cubic Ir21B6Sn2 [Fm-3m, no. 225], at 20 GPa
functional: r²SCAN
volume: 12.4 Å³/atom

zinc-blende CdSe [F-43m, no. 216]
functional: rSCAN
remark: doubtful: it includes the strain energy of another functional's geometry
formation energy: -0.75 eV/atom
expt.: CdSe (P63mc): formation enthalpy -143 kJ/mol (298 K, experimental value quoted from handbooks)

orthorhombic TaTiMn [Imma, no. 74]
functional: PBEsol
density of states within about 0.2 eV of the Fermi level: 0.734 states/eV per atom

orthorhombic BaPbSn2O6 [Amm2, no. 38]
functional: revTPSS
mean electron effective mass: 0.33 m_e

monoclinic LuSc2InN4 [P2/m, no. 10]
functional: LDA
remark: doubtful: it includes the strain energy of another functional's geometry
formation energy: -1.65 eV/atom

monoclinic W2ReSSe5 [Cm, no. 8], +3% biaxial strain in the (001) plane
functional: r2SCAN+D3(BJ)
lattice constant a: 5.848 Å
lattice constant b: 10.06 Å
lattice constant c: 6.627 Å
density: 8.720 g/cm³
mean distance to the nearest neighbour: 2.473 Å
shortest distance from Re to its first shell of neighbours: 2.379 Å

Ca2NCl [R-3m]
functional: LDA
calculated smallest direct gap: 2.257 eV

La3Mn2O7 [I4/mmm]
functional: PBEsol
remark: doubtful
volume: 12.3 Å³/atom

orthorhombic In2GaP2As [Immm, no. 71]
functional: PBEsol
volume: 19.7 Å³/atom

tetragonal La2Cu2Se5 [P4_2/m, no. 84]
functional: PBEsol
elastic constant C33: 112.5 GPa
elastic constant C44: 10.28 GPa
Poisson's ratio (Hill average): 0.387
longitudinal speed of sound in a polycrystal: 3.712 km/s
transverse speed of sound in a polycrystal: 1.593 km/s
elastic Debye temperature: 185.0 K

W2B3 [Imm2], +1% biaxial strain in the (100) plane, other dimensions held
functional: r²SCAN
density of states within about 0.2 eV of the Fermi level: 0.258 states/eV per atom
energy relative to the unstrained cell: 4.637 meV/atom
mean in-plane stress, positive in tension: 7.663 GPa

trigonal MoFeGaC [P-3m1, no. 164]
functional: HISS
calculated band gap: 0.00 eV